According to DFT (r2SCAN), hexagonal BaGa$_{4}$Pd$_{6}$ (No. 187) has a B$_{0}$ of 121 GPa.

At the DFT (r2SCAN) level, ScMg2Cu (I4/mmm) shows a B$_{0}$ of 58 GPa.

According to DFT (r2SCAN), a neutral O vacancy in trigonal GaO$_{3}$Si (No. 162) has a change in net magnetic moment per vacancy of 0.00 Bohr magnetons.

At the HSE06 without dispersion (on r2SCAN+rVV10's structures) level, trigonal PdSeTe (No. 156) (scheme: MBD-FI, parts: layers) shows a HSE06 exfoliation energy without dispersion correction of 15.9 meV Å⁻².

According to hybrid DFT (HSE06), orthorhombic CuPbS$_{3}$Y (No. 62) has a calculated minimum direct band gap of 2.53 eV and a calculated E$_{g}$^SOC of 2.09 eV.

At the DFT (r2SCAN) level, orthorhombic Hf$_{24}$InSi$_{15}$ (No. 44) shows a net spin moment of 0.00 μB/atom.

At the r2SCAN+rVV10 level, orthorhombic CaCuGe$_{3}$Sr (No. 69) shows a shear modulus μ of 47 GPa and an elastic modulus (E) of 114 GPa.

According to DFT (r2SCAN), L10 PtV has a heat of formation of -0.64 eV atom⁻¹.

According to the study of a defect (r2SCAN, against HSE06's band edges), Li at an interstitial site in orthorhombic BeGeN$_{2}$ (No. 33) has a formation energy of the defect with the Fermi level at mid-gap, under growth conditions that favour it of 2.01 eV and an interstitial formation energy at mid-gap (elemental reference) of 1.31 eV.

According to DFT (r2SCAN), Ag2InAlTe4 (I-4) has a mean atomic volume of 32.4 Å³/atom.

At the DFT (r2SCAN) level, the (1 3 1) surface plane of neodymium nickel germanide (NdNiGe2) (Cmcm, no. 63) (spin-unpolarized) shows a surface formation energy of 1.14 J/m^2.

According to r2SCAN+rVV10, the (311) surface of Au2GeSe2S (Cmc21) (remark: perhaps lowered by a distortion) has a surface formation energy of 0.24 J/m^2.

Experimentally, MgWO4 (P2/c) has a refractive index of 2.167 (at 1064 nm, greatest principal value, prisms). According to r2SCAN+U, of the electrons alone, at long wavelengths, wolframite-type magnesium tungstate has a birefringence δ of 0.206 and an optical index n of 2.015.

According to DFT (r2SCAN), tetragonal Mo$_{2}$Pd$_{3}$ (No. 139) has a D$_{calc}$ of 11.35 g/cm³, an energy relative to competing phases of 55 meV atom⁻¹, an E$_{coh}$ per atom of 4.73 eV atom⁻¹ and a Fermi-level density of states of 0.95 per eV per atom.

According to DFT (r2SCAN), an isolated Mg solute atom in tetragonal FeIr$_{4}$ (No. 87) has an enthalpy of dissolution per Mg atom of -0.72 eV, an enthalpy of solution of Mg at saturation of 0.33 eV and a ΔV$_{rel}$(Mg) of 2.5 Å3.

At the DFT (r2SCAN) level, Y12Zr12ON18 (P1) (no spin) shows a calculated VBM–CBM gap of 0.00 eV.

According to hybrid DFT (HSE06), SrNb2O4 (Pbcm) has a calculated VBM–CBM gap of 1.86 eV.

According to DFT (r2SCAN), orthorhombic Co$_{5}$InMn$_{6}$ (No. 65) has a heat of formation of -0.12 eV atom⁻¹.

At the the study of adsorption in HSE06 (starting from r2SCAN+rVV10's structures) level, the (0001) surface of tetradymite-type Sb2Te2Se (R-3m) shows an energy of adsorption of CO from the Heyd–Scuseria–Ernzerhof (HSE06) functional of 0.01 eV.

At the DFT (r2SCAN) level, the (001) surface of Ti6O7 (C2/m) shows a r²SCAN adsorption energy of CO of -1.595 eV.

At the DFT (r2SCAN) level, cubic B$_{6}$Co$_{21}$Ge$_{2}$ (No. 225) shows a B$_{0}$ of 232 GPa.

At the DFT (r2SCAN) level, Sr7Mn4O15 (P21/c) shows a net spin moment of 0.00 μB/atom.

According to DFT (r2SCAN), tetragonal lanthanum aluminum germanide (No. 109) has a signed spin polarisation of the current (majority +, minority −) of 0.00 %, a lowest Drude plasma frequency in any crystal direction of 1.18 eV, a plasma frequency maximized over polarization directions of 1.47 eV, a ρ$_{0λ}$ of 117.3 10⁻¹⁶ Ω m², a ρλ along the best axis of 105.7 10⁻¹⁶ Ω m² and a ρλ along the worst axis of 150.3 10⁻¹⁶ Ω m².

According to revTPSS, triclinic Ag$_{17}$Cu$_{23}$ (No. 1) has a calculated VBM–CBM gap of 0.00 eV.

According to r2SCAN+rVV10, hexagonal In$_{9}$NaNi$_{2}$ (No. 191) has a D$_{calc}$ of 7.06 g/cm³, an energy relative to competing phases of 26 meV atom⁻¹, an E$_{coh}$ per atom of 3.04 eV atom⁻¹ and a Fermi-level density of states of 0.31 per eV per atom.

At the DFT (r2SCAN) level, rhombohedral LiOSc$_{2}$ (No. 166) shows a heat of formation of -1.47 eV atom⁻¹.

According to DFT (r2SCAN), Co7Pt (P-6m2) has a max. atomic moment of 1.99 Bohr magnetons, a spontaneous magnetization of 1.68 T, an absolute value of the spin polarization at E$_{F}$ of 64 % and an E(lowest non-FM order) − E(FM) of 150 meV per magnetic atom.

At the r2SCAN+rVV10 level, rhombohedral ordered YTe$_{0.2}$Se$_{0.8}$ (No. 166) shows a mean atomic volume of 24.6 Å³/atom.

According to DFT (r2SCAN), a (100)-oriented normal spinel magnesium aluminate surface (against: GaN) has a semilocal ionisation potential IP = E$_{vac}$ − E$_{V}$ of 6.73 eV and a semilocal electron affinity χ = E$_{vac}$ − E$_{C}$ of 0.53 eV.

According to DFT (r2SCAN), two-layer pseudowollastonite (CaSiO3) (C2/c) has an elongation of the crystal's equilibrium form of 1.28, a flatness of the equilibrium crystal shape of 1.14, a proportion of the equilibrium particle surface occupied by the dominant facet type of 27 %, a surface energy weighted by Wulff facet area fractions of 0.939 J/m^2, a 5 nm particle formation energy of -3.157 eV atom⁻¹ and a sphericity of the Wulff shape of 0.90.

At the DFT (r2SCAN) level, the (110) surface of Cr3IrN (Pm-3m) shows a surface formation energy of 2.51 J/m^2.

At the DFT (r2SCAN) level, hexagonal Co$_{12}$O$_{19}$Sr (No. 194) shows a heat of formation of -1.46 eV atom⁻¹.